We ran PBEsol on Sn2SiGe3 in P3m1, trigonal (ε_biax = +0.75% in the (0001) plane) and found that its volume is 26.4 Å³ per atom.
We ran MACE-MPA-0 (machine-learned potential) on ordered CrSe0.5Te0.5 in Amm2, orthorhombic (ε_biax = -2.25% in the (100) plane) and found that its volume is 20.8 Å³ per atom.
We ran r2SCAN on CoFe in P-6m2 and found that its elastic Debye temperature is 620.1 K.
We ran PBE+D3(BJ) on ordered In0.5Ga0.5Se0.5Te0.5 in P-6m2, hexagonal (+3.6% axial strain along [11-20] at fixed cross-section) and found that its mean distance to the nearest neighbour is 2.655 Å, its shortest distance from Se to its first shell of neighbours is 2.562 Å and its longest distance from Se to its first shell of neighbours is 2.598 Å.
When Sn6C5Ge in P3m1, trigonal is calculated with rev-vdW-DF2, the density is 6.500 g/cm³, the mean distance to the nearest neighbour is 2.238 Å, the lattice constant a is 3.643 Å, the lattice constant c is 18.78 Å and the mean distance from the Sn site to its first shell of neighbours is 2.216 Å.
We ran PBE on PtNi5 in P2/m, monoclinic (uniaxial strain ∥ [010]: +1.5%) and found that its lattice constant a is 4.363 Å, its lattice constant b is 2.644 Å, its lattice constant c is 6.193 Å, its density is 11.36 g/cm³, its mean distance to the nearest neighbour is 2.495 Å and its shortest distance from Ni to its first shell of neighbours is 2.467 Å.
When unstrained Fe (Im-3m) is measured, the volume is 11.78 Å³/atom (298 K, diffraction). We ran EAM (force field) on elemental iron (Fe) in Im-3m, cubic (ε_biax = -1.6% in the (001) plane) and found that its volume is 11.5 Å³ per atom.
We ran PET-MAD-S 1.6 (machine-learned potential) on SnGeSi5C5 in Cm and found that its volume is 17.3 Å³ per atom.
When ordered Ga0.5Al0.5P in R3m, rhombohedral is calculated with PBE, the volume is 20.9 Å³ per atom.
When MnNi2Si in Fm-3m, cubic is calculated with PBEsol, the calculated band gap is 0.00 eV.
We ran PBE on ordered PtGe0.25Si0.75 in R3, rhombohedral (lattice parameters set to Ni4GeSi3 values) and found that its density of states within about 0.2 eV of the Fermi level is 0.250 states/eV per atom.
When GeSiCSn in Cm, monoclinic (uniaxial strain ∥ [001]: +1%) is calculated with PBE, the lattice constant a is 13.55 Å, the lattice constant b is 3.148 Å, the lattice constant c is 7.310 Å, the density is 5.072 g/cm³, the mean distance to the nearest neighbour is 2.108 Å and the shortest distance from Si to its first shell of neighbours is 1.813 Å.
We ran PBEsol on Li2PbMgAsPO8 in P3, trigonal and found that its energy of formation is -2.11 eV per atom.
Measurements on unstrained BaZnOS (Cmcm) find a volume of 19.47 Å³/atom (240 K, diffraction). When barium zinc oxysulfide (BaZnOS) in Cmcm, orthorhombic (uniaxial strain ∥ [100]: -1%) is calculated with r2SCAN, the volume is 19.4 Å³ per atom.
When a 2D form of CuTe2Cl is calculated with PBEsol, the lattice constant a is 5.066 Å, the lattice constant b is 7.960 Å, the mean distance to the nearest neighbour is 2.404 Å and the height between the outermost atoms is 2.797 Å.
When ordered Sn0.5Ge0.5Se0.25Te0.75 in Cm, monoclinic is calculated with HSE06@PBE, the calculated band gap is 0.51 eV.